When BeH3S4Sc [P1] is calculated with r2SCAN+rVV10, the net spin moment is 0.00 μB/atom. When La2O6RuV [P2_1/c] is calculated with r2SCAN+U (remark: the magnetic order is undecided), the net spin moment is 0.00 μB/atom. When Heusler Co2HfSn is calculated with r²SCAN, the net spin moment is 0.50 μB/atom. In experiments on Co2HfSn (Fm-3m), the saturation moment per atom is 0.5025 μB (polycrystal, SQUID magnetometry). We ran r2SCAN+rVV10 on CsTe6Th2 [Amm2] and found that its net spin moment is 0.00 μB/atom. We ran HSE06+D3 on B2FHMgO4 [P2_1/c] and found that its net spin moment is 0.00 μB/atom. We ran HSE06 on F6KTa [R-3] and found that its net spin moment is 0.00 μB/atom. We ran r2SCAN+U+rVV10 on Br5Cs2Mn [P4/mmm] and found that its net spin moment is 0.00 μB/atom. We ran HSE06 on F4Fe [I4_1md] and found that its net spin moment is 0.00 μB/atom. We ran r2SCAN+rVV10 on half-Heusler FeSbV and found that its net spin moment is 0.00 μB/atom. When Ba3Co2FeO8 [P3m1] is calculated with r2SCAN+U (remark: the magnetic order is undecided), the net spin moment is 0.14 μB/atom. We ran r²SCAN on Bi2La5Pb [Ama2] and found that its net spin moment is 0.31 μB/atom. When Co2Pt2V [R-3m] is calculated with r²SCAN (remark: the magnetic order is undecided), the net spin moment is 0.72 μB/atom. We ran r2SCAN+rVV10 on Ag2Cl6Te [P-31m] and found that its net spin moment is 0.00 μB/atom. We ran HSE06 on As4K2SiZn3 [C222] and found that its net spin moment is 0.00 μB/atom. When HgO4S [Cmcm] is calculated with r2SCANh, the net spin moment is 0.00 μB/atom. When KSrPd2Ge2 [P21] is calculated with r²SCAN, the net spin moment is 0.00 μB/atom.